Computed values

Compound, Symmetry, Theory, Remark, Result, experimental value
CsCl-type CsBr, -, r2SCANh, "of the electrons alone, at long wavelengths", refractive index 1.68; birefringence 0.000, refractive index 1.667 (at 5000 nm)
Heusler Co2TiSn, Fm-3m, DFT (r2SCAN), -, volume 13.9 Å³ per atom, volume 14.02 Å³/atom (diffraction)
zircon-type ScPO4, -, PBE0, -, energy of formation -3.07 eV per atom, -
CoBr2, P-3m1, r2SCAN+rVV10, -, volume 24.2 Å³ per atom, -
TiN, -, DFT (LDA), -, elastic constant C33 696 GPa; elastic constant C44 178 GPa; elastic constant C66 178 GPa, C44 163 GPa (cubic)
Cs2SO4, Pnma, hybrid DFT (HSE06), -, lattice constant a 8.390 Å; lattice constant b 6.297 Å; lattice constant c 11.078 Å, "a = 8.239, b = 6.256, c = 10.937 Å (diffraction, on the paper's own axes)"
1:2 ordered perovskite Ba3MgTa2O9, -, r2SCAN0, -, calculated band gap 6.06 eV, -
corundum-type V2O3, R-3c, PBE0, -, volume 10.1 Å³ per atom, volume 9.91 Å³/atom (diffraction)